Simulation summary

## Rb2AgIrCl6 in I4/m
DFT-HSE06 results
calculated Eg (direct): 2.526 eV
Hill-averaged shear modulus GH: 6.14 GPa
E_VRH: 17.14 GPa
C11: 44.26 GPa
C12: 21.63 GPa
C13: 23.59 GPa

## rock-salt calcium monotelluride in Fm-3m, +4.5% biaxial strain in the (110) plane
WC results
calculated Eg (direct): 2.193 eV

## InPO4 (indium orthophosphate) in I-4
DFT-r2SCAN results
calculated Eg (direct): 4.476 eV

## ZnIn2SnO6 in R3
PBEsol+D3 results
calculated Eg (direct): 1.133 eV

## BaSrAgBi in F-43m, +3% biaxial strain in the (111) plane
GW (G₀W₀@r²SCAN) results
calculated Eg (direct): 0.696 eV

## CsCdCl3 (cesium cadmium trichloride) in P63/mmc, on the lattice of FrCdCl3
DFT-HSE06 results
calculated Eg (direct): 5.103 eV
observed: CsCdCl3 (hexagonal perovskite, P63/mmc): optical gap = 5.13 eV (nanostructure, diffuse reflectance UV-vis)

## BaO3 in Aea2, at 5 GPa
PBE0+SOC results
calculated Eg (direct): 5.666 eV

## GeSi7 in Cm, -0.8% biaxial strain in the (001) plane
LC-ωPBE results
calculated Eg (direct): 5.806 eV
strain energy: 1.837 meV per atom
⟨σ∥⟩ (tension positive): -1.873 GPa

## NaCuGa2O4 in P-6m2
DFT-HSE06 results
remark: doubtful
calculated Eg (direct): 2.130 eV

## Li2TlAsI6 in R-3
evGW0@PBEsol results
calculated Eg (direct): 3.110 eV

## SnGeO4 in Pmn21
optB86b-vdW results
calculated Eg (direct): 1.197 eV

## Rb2CdZrO4 in I-4, on the lattice of K2CdZrO4
DD-r²SCANH results
calculated Eg (direct): 6.325 eV